DFT results

| formula | space group | system | functional | bulk modulus B [GPa] | measured |
|---|---|---|---|---|---|
| ordered In1.5Al0.5O3 | R3 | - | SevenNet-0 (machine-learned potential) | 160 | - |
| Co | Fm-3m | - | PET-OMat-S (machine-learned potential) | 169 | bulk modulus = 187 GPa (fcc) |
| SrCaAsCl | Pmmm | - | PET-OMat-S (machine-learned potential) | 36 | - |
| face-centered cubic Ag | - | - | r2SCAN+rVV10 | 113 | bulk modulus = 101 GPa |
| TiMoIr3Co3 | P-4m2 | - | MACE-MPA-0 (machine-learned potential) | 269 | - |
| B2 NiSi | Pm-3m | - | DFT (PBE) | 172 | NiSi (Pnma): bulk modulus = 165 GPa (powder, 300 K, synchrotron X-ray diffraction in a diamond anvil cell) |
| TiTaMoSi6 | P2 | - | PET-MAD-S 1.6 (machine-learned potential) | 170 | - |
| ordered Ta0.5Nb0.5N | P-6m2 | - | MACE-MPA-0 (machine-learned potential) | 404 | - |
| TiSiO4 | Cmmm | - | DFT (PBEsol) | 257 | - |
| AgGaO2 | R-3m | using the AgInO2 cell parameters | PET-MAD-S 1.6 (machine-learned potential) | 55 | AgGaO2 (delafossite, R-3m): bulk modulus = 172 GPa (powder, high-pressure X-ray diffraction) |
| NdS | Fm-3m | - | DFT (r2SCAN) | 113 | - |
| K2PdF6 | Fm-3m | - | DFT (PBEsol) | 20 | - |
| LaScIn6 | P4/mmm | - | SevenNet-l3i5 (machine-learned potential) | 52 | - |
| ordered Al0.75Ga0.25H3 | R-3m | - | SevenNet-0 (machine-learned potential) | 26 | - |
| Hf4C3N | Pm-3m | - | PET-MAD-S 1.6 (machine-learned potential) | 222 | - |
| Ga4Al2P5As | Pmm2 | - | PET-MAD-S 1.6 (machine-learned potential) | 76 | - |